TaSe2 (P-6m2); r2SCAN+D3(BJ); a 3.449 Å; length of lattice vector c 25.69 Å; vs experimental value: a = 3.43 Å (4Ha)
Li$_{2}$SiO$_{3}$ (No. 36); r2SCAN; a 9.357 Å; length of lattice vector b 5.359 Å; length of lattice vector c 4.644 Å; vs experimental value: a = 9.394, b = 5.404, c = 4.649 Å (298 K, diffraction, on the paper's own axes)
Sn3Ge4SeTe6 (R3m); r2SCAN; a 4.271 Å; length of lattice vector c 78.55 Å
Sn2GeSi (Ama2); r2SCAN; a 4.274 Å; length of lattice vector b 12.16 Å; length of lattice vector c 8.626 Å; theoretical density 5.008 g/cm^3; average nearest-neighbour interatomic distance 2.547 Å; smallest separation between two non-hydrogen atoms 2.471 Å
ZrP$_{2}$O$_{7}$ (No. 58); r2SCAN; a 6.796 Å; length of lattice vector b 8.483 Å; length of lattice vector c 5.443 Å; theoretical density 2.807 g/cm^3; average nearest-neighbour interatomic distance 1.572 Å; shortest interatomic distance 1.510 Å; vs experimental value: ZrP2O7 (Pa-3): density = 3.195 g/cm³ (X-ray)
Rb$_{2}$TeN$_{2}$ (No. 15), silicon incorporated on the nitrogen sublattice, site fraction 1/12; PBEsol; a 10.44 Å; length of lattice vector b 6.099 Å; length of lattice vector c 10.46 Å; avg. dopant–NN distance 1.615 Å; per-atom volume change ΔV/V$_{0}$ 3.509 %
1T-SiTe$_{2}$ (No. 164), manganese incorporated on the silicon sublattice, site fraction 1/9; r2SCAN+rVV10; a 3.779 Å; length of lattice vector c 6.771 Å; mean dopant-site bond length (CN = 6) 2.685 Å; per-atom volume change ΔV/V$_{0}$ -0.007 %
In$_{6}$As$_{5}$Sb (No. 2); r2SCAN; a 4.048 Å; length of lattice vector b 7.064 Å; length of lattice vector c 10.76 Å
Zr$_{3}$NbN$_{3}$ (No. 63); r2SCAN; a 8.807 Å; length of lattice vector b 9.122 Å; length of lattice vector c 4.632 Å; theoretical density 7.293 g/cm^3; average nearest-neighbour interatomic distance 2.197 Å; shortest interatomic distance 2.135 Å
merenskyite (PdTe$_{2}$); r2SCAN; a 4.069 Å; length of lattice vector c 5.220 Å; vs experimental value: a = 4.03, c = 5.12 Å
Ba$_{2}$FeNbO$_{6}$ (No. 225), nitrogen incorporated on the oxygen sublattice, site fraction 1/24; r2SCAN (remark: not the ground state); a 8.112 Å; mean dopant-site bond length (CN = 2) 1.889 Å; per-atom volume change ΔV/V$_{0}$ -0.165 %
Mg$_{3}$N$_{2}$ (No. 206), selenium incorporated on the nitrogen sublattice (site 1 of 2), site fraction 1/16; r2SCAN; a 10.10 Å; mean dopant-site bond length (CN = 6) 2.523 Å; per-atom volume change ΔV/V$_{0}$ 5.283 %
ordered HfS$_{1.2}$Se$_{0.4}$Te$_{0.4}$ (No. 8), lutetium incorporated on the hafnium sublattice (next to 4 S, 1 Se and 1 Te), site fraction 1/10; r2SCAN+D3(BJ); a 22.95 Å; length of lattice vector b 3.681 Å; length of lattice vector c 9.291 Å; mean dopant-site bond length (CN = 6) 2.724 Å; per-atom volume change ΔV/V$_{0}$ 0.764 %
HfTiPdCu (No. 99); r2SCAN; a 3.233 Å; length of lattice vector c 6.159 Å; theoretical density 10.22 g/cm^3; average nearest-neighbour interatomic distance 2.694 Å; shortest interatomic distance 2.680 Å
MoRuAl (No. 107), zinc incorporated on the aluminum sublattice, site fraction 1/9; r2SCAN; a 2.958 Å; length of lattice vector c 9.725 Å; mean dopant-site bond length (CN = 14) 2.826 Å; per-atom volume change ΔV/V$_{0}$ 0.065 %
Cu$_{3}$SbSe$_{4}$ (No. 31), bismuth incorporated on the selenium sublattice (site 1 of 3), site fraction 1/16; r2SCAN; a 7.913 Å; length of lattice vector b 6.888 Å; length of lattice vector c 6.739 Å; mean dopant-site bond length (CN = 4) 2.737 Å; per-atom volume change ΔV/V$_{0}$ 1.450 %